Calculated properties

compound & space group & system & measured & theory & remark & result \\
\hline
FeGaO₂Cl₂ & - & 2D sheet & - & rSCAN & doubtful: it includes the strain energy of another functional's geometry & formation energy from the elements -1.56 eV/atom \\
Mn₆FePtN₂ & P4/mmm, no. 123 & - & - & DFT-PBE & doubtful & magnetization M 1.33 μB/atom \\
RuCu & P6̄m2, no. 187 & - & - & PET-OMat-S (machine-learned potential) & - & average volume per atom 13.1 Å³/atom \\
LiInSnO4 & Pmc21 & - & - & DFT-PBEsol & - & formation energy from the elements -1.67 eV/atom \\
ordered Cd₀.₂₅Mg₀.₇₅O & Cm, no. 8 & +5.4% shear strain between [010] and [001] & - & PBE0@PBE & - & theoretical E_gap 3.93 eV \\
ordered Hf₀.₅Zr₀.₅O₂ & P2₁/m, no. 11 & -0.5% biaxial strain in the (010) plane & - & HSE06@PBE & - & theoretical smallest valence-to-conduction band gap at the same k-point 6.306 eV \\
NbWAl₆ & P4/mmm, no. 123 & at 8 GPa & - & DFT-r2SCAN & - & unit cell dimension a 3.757 angstrom; c 8.259 angstrom; density ρ 6.248 g/cc; mean nearest-neighbour distance 2.657 angstrom; min. Al–1NN distance 2.657 angstrom; longest Al–neighbour distance in the first coordination sphere 2.814 angstrom \\
Sr₂MgTeO₆ & C2/m, no. 12 & - & - & PBE0@PBE & - & theoretical smallest valence-to-conduction band gap at the same k-point 5.151 eV \\
GaAl₄P₄As & R3m, no. 160 & - & - & SevenNet-0 (machine-learned potential) & without LO-TO splitting & highest Γ-point phonon frequency 406 cm⁻¹ \\
YLuAl₂O₆ & P3̄m1, no. 164 & -1% biaxial strain in the (10-10) plane & - & DFT-r2SCAN & - & average electron effective mass 0.40 m0 \\
In3PAsSb & Cm & +3% uniaxial strain along [100], other dimensions held & - & DFT-r2SCAN & - & E(ε) − E(0) 8.091 meV atom⁻¹; tension-positive uniaxial stress 2.889 GPa \\
LaYTe₆ & Amm2, no. 38 & +1% biaxial strain in the (001) plane, other dimensions held & - & PBE+D3(BJ) & - & E(ε) − E(0) 2.962 meV atom⁻¹; average in-plane stress (tensile positive) 1.485 GPa \\
Mn6FeNi7 & P4/mmm & -4.5% biaxial strain in the (001) plane & - & WC & - & magnetization M 2.12 μB/atom \\
FeNiO₂ & C2/m, no. 12 & +2% biaxial strain in the (100) plane & - & revPBE & doubtful & electronic density of states near the Fermi level (within about 0.4 eV) 0.821 states/eV per atom \\
ordered Sn₀.₂Ge₀.₁Si₀.₇ & Cm, no. 8 & +2% biaxial strain in the (010) plane & - & GLLB-SC & - & average electron effective mass 0.27 m0 \\
RuNiAl₂ & P4/mmm, no. 123 & -1.6% biaxial strain in the (001) plane & - & DFT-PBE & - & out-of-plane strain normal to (001) 1.274 % \\
Zn₅Sn & R32, no. 155 & at 10 GPa & - & DFT-PBE & - & volume change -14.07 % \\
In₂GaYN₄ & I4̄, no. 82 & - & - & SevenNet-l3i5 (machine-learned potential) & - & elastic modulus C44 61.29 GPa; Poisson's ratio (Hill) 0.354; vL (polycrystal) 5.720 km s⁻¹; vt (polycrystal) 2.718 km s⁻¹; θD from the mean sound velocity 365.5 K \\
CuAl2-type Ta₂Ni & - & - & volume = 15.55 Å³/atom (diffraction) & DFT-PBE & - & average volume per atom 15.7 Å³/atom \\
cubic perovskite CaMoO3 & Pm-3m & at 6 GPa & CaMoO3 (Pnma) at ambient pressure: volume = 11.84 Å³/atom (diffraction) & DFT-r2SCAN & - & average volume per atom 11.8 Å³/atom \\
ZrSeTe & - & sheet, on the lattice of MoSeTe & - & DFT-PBE & - & electronic density of states near the Fermi level (within about 0.2 eV) 0.463 states/eV per atom \\
hexagonal NiS & - & on the lattice of NiAs & - & revPBE & - & magnetization M 0.00 μB/atom \\
Pb3La3TlGa2 & P3 & - & - & DFT-PBE & - & electronic density of states near the Fermi level (within about 0.2 eV) 0.675 states/eV per atom \\
SnSiO₃ & R32, no. 155 & - & - & DFT-PBEsol & - & average volume per atom 11.2 Å³/atom \\
Mo2SSe3 & P3m1 & +1.5% biaxial strain in the (0001) plane & - & PBE+D3(BJ) & - & out-of-plane strain normal to (0001) -0.585 % \\
KCNTe & Pbcm, no. 57 & - & - & vdW-DF & - & bulk elastic modulus 14 GPa \\
SnPtS4 & P-3m1 & - & - & PBE+D3(BJ) & without LO-TO splitting & highest Γ-point phonon frequency 350 cm⁻¹ \\
inverse spinel Co₂TiO₄ & Imma, no. 74 & - & Co2TiO4 (alloy, Fd-3m): ordered moment = 2.11 μB (for Co, 1.6 K, neutron powder diffraction) & PBE+U & - & highest spin moment of any atom 2.670 Bohr magnetons \\
TiPdGe & P6̄2m, no. 189 & on the lattice of TiCoGe & - & DFT-PBEsol & - & electronic density of states near the Fermi level (within about 0.2 eV) 0.562 states/eV per atom \\
MnFe₃ & C2/m, no. 12 & +4.5% uniaxial strain along [001] & - & RPBE & - & electronic density of states near the Fermi level (within about 0.4 eV) 1.149 states/eV per atom; highest spin moment of any atom 2.198 Bohr magnetons \\
Na₂ZrWS₄ & P6̄m2, no. 187 & +1.5% biaxial strain in the (11-20) plane, other dimensions held & - & DFT-PBEsol & - & theoretical E_gap 0.00 eV \\
NaCl-type MgTe & - & started as rocksalt & - & DFT (LDA) & - & Hill shear modulus 36.98 GPa; Young's modulus (Voigt–Reuss–Hill average) 89.89 GPa; elastic modulus C11 112.6 GPa; elastic modulus C12 22.64 GPa; elastic modulus C44 32.44 GPa \\